- Al4 As1 N1 P2 (No. 160), under 6 GPa: HSE06 theoretical bandgap 0.6 eV
- Hg4 Se5 Sn1 (No. 82): MACE-MPA-0 (machine-learned potential) (remark: without LO-TO splitting) highest phonon wavenumber at q = 0 (without LO–TO splitting) 141 cm⁻¹
- Al5 B1 N6 (No. 157), [0001] axis strained uniaxially by +1%: HSE06+BSE n_BSE(589 nm) 2.166
- zinc-blende cadmium oxide, under 6 GPa: r²SCAN directionally averaged lattice thermal conductivity κ_L at 300 K 4.910 W/m-K, mean κ_lat of the monoisotopic crystal at T = 300 K 4.990 W/m-K
- NbZrN (P4/nmm): PBEsol+DMFT (remark: doubtful: differences from other cells or methods may come from unequal k-meshes, smearings or other settings) quasiparticle mass enhancement 1.048
- Hf1 S4 Zr1 (No. 10), [010] axis strained uniaxially by -2%: r2SCAN+D3(BJ) total energy per atom referenced to zero strain 4.127 meV per atom, longitudinal stress in uniaxial tension (+) or compression (−) -2.941 GPa
- Y5SbAs4 (Immm): SevenNet-0 (machine-learned potential) minimum optical phonon frequency ω_min at the Γ point (imaginary modes negative) 56.60 cm⁻¹
- Zr2WSi2 (P4/mbm): PBEsol compression modulus 184 GPa
- As8 Ga9 N1 (No. 157), biaxially strained by +0.8% in the (10-10) plane: r²SCAN (remark: without LO-TO splitting) highest phonon wavenumber at q = 0 (without LO–TO splitting) 462 cm⁻¹
- In2 N6 Sc3 Y1 (No. 156), biaxially strained by +1.5% in the (10-10) plane: r²SCAN (remark: without LO-TO splitting) highest phonon wavenumber at q = 0 (without LO–TO splitting) 622 cm⁻¹
- Mg1 Se4 Zn3 (No. 115): PBEsol compression modulus 60 GPa
- Ca1 Ga4 La1 (No. 44): WC density of states within about 0.2 eV of the Fermi energy 0.503 states/eV per atom
- Na2 S2 Sr1 (No. 164), same cell size and shape as Na2BaS2: DD-r2SCANH theoretical E_g^dir 4.568 eV
- Al2 As3 In5 P4 (No. 160): PBEsol average volume per atom 25 Å³/atom
- TiW2Nb3C3 (R3): LDA density of states within about 0.2 eV of the Fermi energy 0.428 states/eV per atom
- Mg3BN3 (magnesium boron nitride) (No. 123), biaxially strained by -0.8% in the (001) plane: MS0 average volume per atom 10 Å³/atom [experiment: unstrained Mg3BN3 (P63/mmc): volume 12.46 Å³/atom (diffraction)]
- Cu3Au-type MnNi3, biaxially strained by +1.6% in the (001) plane: PBEsol net magnetization 1.2 μ_B/atom [experiment: unstrained MnNi3 (Cu3Au type (L1_2), Pm-3m): saturation moment per atom 1.02 μB]
- Al1 In1 Sc2 (No. 63): HSEsol density of states within about 0.2 eV of the Fermi energy 0.379 states/eV per atom
- Mg2C3 (magnesium sesquicarbide) (No. 12), +3.6% strain along [001], no Poisson relaxation: LDA (remark: without LO-TO splitting) highest phonon wavenumber at q = 0 (without LO–TO splitting) 1720 cm⁻¹
- VS2 (vanadium disulfide) (No. 166): r2SCAN+rVV10 (remark: without LO-TO splitting) highest phonon wavenumber at q = 0 (without LO–TO splitting) 399 cm⁻¹ [experiment: VS2 (P-3m1): highest zone-centre phonon 390 cm⁻¹ (powder, 5 K, far-infrared absorption in a CsI pellet)]
- CsI (cesium iodide) (No. 194): MS0 theoretical E_g^dir 4.380 eV [experiment: CsI (Pm-3m): band gap 6.2 eV]
- Ba2AuCu (Fm-3m): HSE06 compression modulus 26 GPa
- Al1 Ni4 (No. 87): r2SCAN+rVV10 average volume per atom 11 Å³/atom
- Cr7 Ge1 (No. 200): BEEF-vdW density of states within about 0.2 eV of the Fermi energy 0.956 states/eV per atom